Computed values

At the DFT (PBE) level, cubic PdGeAs (F4̄3m) shows an electronic DOS in a window of about ±0.2 eV centered on the Fermi energy of 0.575 states/eV per atom and a mean Fermi velocity ⟨vF⟩ of 7.069 10⁵ m/s. According to DFT (PBEsol), HfZrS4 (P-3m1) (-4.5% uniaxial strain along [1-100]) has a directional harmonic mean hole mass ⟨1/mh*⟩⁻¹ of 0.324 m_0. At the GFN1-xTB (tight binding) level, 2H-WSSe (P63mc) shows a B0 of 60 GPa. According to DFT (PBE), tetragonal hafnia (P4₂/nmc) (+1.5% shear strain between [100] and [001]) has a nearest-neighbor distance averaged over all atoms of 2.061 angstrom, a shortest O–neighbor distance in the first coordination shell of 2.059 angstrom and a first-shell O bond distance (max.) of 2.067 angstrom. According to DFT-LDA, 2H-tungsten telluride (P6₃/mmc) has a V/N of 24.1 Å³/atom. At the DFT (PBE) level, h-scandium mononitride (P6₃/mmc) shows a calculated bandgap of 0.46 eV. Experiment gives ScN (Fm-3m) a band gap of 0.9 eV. At the DFT (PBE) level, monoclinic Y₂InN₃ (C2/c) shows a V/N of 14.2 Å³/atom. At the rSCAN level, cubic tungsten mononitride (Fm3̄m) shows a V/N of 10.1 Å³/atom. In experiments on WN (P-6m2), the volume is 10.23 Å³/atom (diffraction). According to r2SCAN meta-GGA, monoclinic ZrSnGe₄Si₂O₁₆ (Cm) (-2.4% uniaxial strain along [001]) has a first-shell Zr bond distance (max.) of 2.100 angstrom and a mean strain normal to the load axis of 0.686 %. At the DFT (PBE) level, trigonal Hg₃Zn₅Te₈ (P3m1) shows a density of 6.290 g/cm³, a nearest-neighbor distance averaged over all atoms of 2.712 angstrom, a cell parameter a of 4.492 angstrom, a length of lattice vector c of 29.46 angstrom and an avg. NN distance at the Te site (4 neighbors) of 2.757 angstrom. According to DFT (PBEsol), YLuGaN3 (P3m1) has a calculated bandgap of 0.67 eV. According to DFT (PBEsol), Zr3MoN4 (Cmmm) (+1.5% uniaxial strain along [010], other dimensions held) has an electronic DOS in a window of about ±0.2 eV centered on the Fermi energy of 0.311 states/eV per atom, an E_strained − E_unstrained of 4.617 meV/atom and a uniaxial stress (+ tensile, − compressive) of 8.587 GPa. According to SevenNet-l3i5+D3(BJ) (machine-learned potential), tetragonal LiBiO₂ (P4mm) has a V/N of 13.5 Å³/atom. In experiments on LiBiO2 (Ibam), the volume is 14.51 Å³/atom (diffraction). According to WC, h-magnesia (P6₃/mmc) (+1.5% uniaxial strain along [0001]) has a calculated minimum vertical band gap of 3.110 eV. Experiment gives unstrained MgO (magnesia, Fm-3m) a band gap of 7.8 eV. According to DFT (PBE), In3Al2P5 (R3m) has an E_f of -0.37 eV/atom. According to DFT (PBEsol), tetragonal Cs₂LiBiBr₆ (P4/mmm) (on the lattice of Cs2LiBiI6) has a nearest-neighbor distance averaged over all atoms of 3.098 angstrom and an avg. NN distance at the Br site (2 neighbors) of 3.023 angstrom. At the DFT (PBE) level, tetragonal SrCoSeO₂ (P4/mmm) shows a total magnetic moment per atom of 0.00 Bohr magnetons per atom. At the vdW-DF-C09 level, triclinic Hf₂ZrSnO₈ (P1) (+2.4% uniaxial strain along [001]) (remark: doubtful) shows a directional harmonic mean hole mass ⟨1/mh*⟩⁻¹ of 2.411 m_0. According to PET-OMAD-S (machine-learned potential), 21R-silicon carbide (R3m) has an E_f of -0.27 eV/atom. When SiC (phase not stated) is measured, the formation enthalpy is -65.3 kJ/mol (298 K). According to MEAM (force field), orthorhombic Ti₂Pd₃ (Cmcm) (+3.6% shear strain between [010] and [001]) has an E_strained − E_unstrained of -0.080 meV/atom and a τ of -0.093 GPa. At the DFT (PBE) level, cubic Cs₂CaZnBr₆ (Fm3̄m) shows a density of 4.101 g/cm³, a nearest-neighbor distance averaged over all atoms of 2.942 angstrom, a cell parameter a of 11.13 angstrom and an avg. NN distance at the Ca site (6 neighbors) of 2.900 angstrom. According to DFT-LDA, AuAg (Pm-3m) (remark: doubtful) has a mean Fermi velocity ⟨vF⟩ of 11.80 10⁵ m/s. According to DFT (PBEsol), cubic lanthanum stannate (Fd3̄m) (-3% biaxial strain in the (001) plane) has a calculated bandgap of 2.92 eV. In the lab, unstrained La2Sn2O7 (cubic, Fd-3m) shows an optical gap of 3.93 eV (hydrothermal powder, 13 nm crystallites, from absorption edge, UV-vis diffuse reflectance). At the PBE+D4 level, zincblende boron nitride (-3% uniaxial strain along [111]) shows an E_strained − E_unstrained of 17.51 meV/atom and a uniaxial stress (+ tensile, − compressive) of -32.17 GPa. At the DFT (PBE) level, trigonal K₄SbTaO₆ (P3) (-3% uniaxial strain along [0001]) shows an E_strained − E_unstrained of 5.921 meV/atom and a uniaxial stress (+ tensile, − compressive) of -3.699 GPa. According to DFT (PBE), monoclinic GeSi₂N₄ (Pm) (+3% biaxial strain in the (001) plane) has a first-shell Si bond distance (max.) of 1.813 angstrom and an out-of-plane strain normal to (001) of -2.142 %. At the AM05 level, orthorhombic LaYAl₂O₆ (Imm2) shows a V/N of 10.5 Å³/atom. At the DFT (PBEsol) level, cubic Sr₂ZrTiO₆ (Fm3̄m) shows a calculated bandgap of 2.41 eV. At the DFT (PBE) level, monoclinic Sc₂InAlN₄ (C2/m) shows a static k value of 49.0. At the HSE06@PBE level, a 2D slab of WMoO₆ (+0.8% biaxial strain in its plane) (remark: doubtful) shows an ionization energy of 9.40 eV. At the DFT-LDA level, Ti2TaMoSi4 (Pmm2) (-0.75% biaxial strain in the (001) plane) shows a calculated bandgap of 0.00 eV. According to DFT (PBEsol), MnP-type iron arsenide (-3% biaxial strain in the (001) plane) has a cell parameter a of 5.221 angstrom, a unit cell dimension b of 3.122 angstrom, a length of lattice vector c of 6.120 angstrom, a density of 8.706 g/cm³, a nearest-neighbor distance averaged over all atoms of 2.284 angstrom and a shortest Fe–neighbor distance in the first coordination shell of 2.284 angstrom. In experiments on FeAs (orthorhombic MnP-type, Pnma), a = 5.442, b = 3.373, c = 6.028 Å (300 K, Pnma setting, diffraction, on the paper's own axes). In experiments on unstrained FeAs (Pnma), the density is 7.85 g/cm³ (300 K).